Computed values

Ti2AgAl3 [Cmmm] by v2-sregTM -> density of states within about 0.2 eV of the Fermi energy 0.478 states/eV per atom
HfNi₂Si₃ (hafnium nickel silicide) [No. 12] by rev-vdW-DF2 -> density of states within about 0.4 eV of the Fermi energy 0.350 states/eV per atom
intermetallic LuPb₂(100) surface [No. 139], t_film = 5.8 Å by r²SCAN -> density of states within about 0.2 eV of the Fermi energy 0.953 states/eV per atom
Y₃GeTe₂ [No. 164], neutral H at an interstitial site, 24-atom supercell by LDA -> density of states within about 0.4 eV of the Fermi energy 0.318 states/eV per atom
intermetallic Ti₂FeIr [No. 225] by GGA-PBEsol -> volume per atom 13.7 A^3/atom
Cd₅S₂Se₃(100) surface [No. 5], t_film = 4.7 Å by LDA -> calculated band-gap energy 1.38 eV
LaRh₂P₂ (lanthanum rhodium phosphide) [No. 129], (100) face, t_film = 6.2 Å by SevenNet-l3i5 (machine-learned potential) -> specific surface energy 1.06 J m-2
CaTiF6, (001) film, about 8 Å thick, with Br for the outermost F by HSE12s -> calculated band-gap energy 4.16 eV
intermetallic TiIn, (001) slab, ~10 Å slab cut parallel to the {10-10} planes of the hexagonal parent structure by HSE -> calculated band-gap energy 0.00 eV
intermetallic Cu₅Au₃In [No. 44] by r²SCAN -> average nearest-neighbor distance around Au (CN = 12) 2.762 angstrom
TlSe-type thallium indium telluride by PET-OMat-S (machine-learned potential) -> volume per atom 34.9 A^3/atom [experiment: volume = 32.28 Å³/atom (diffraction)]
MnIr5, (010) film, about 11 Å thick by LDA -> workfunction 5.70 eV
Pt2ZnSi2 [C2/m], (110) surface, 4.1 Å film by HSE -> workfunction 4.68 eV
intermetallic Ca₂Pt₄Ga₃Al [No. 115], neutral missing Pt atom (site 3 of 3), 30-atom supercell by GGA-PBEsol -> density of states within about 0.4 eV of the Fermi energy 0.425 states/eV per atom
BaCu2O2 [I41/amd], Hf substituting for Cu, 1 in 12 by vdW-DF2 (remark: doubtful: it includes the strain energy of another functional's geometry) -> ΔE_sub -0.07 eV
intermetallic Co₃Pt₄Cu(110) surface [No. 123], t_film = 7.6 Å by HISS -> calculated band-gap energy 0.00 eV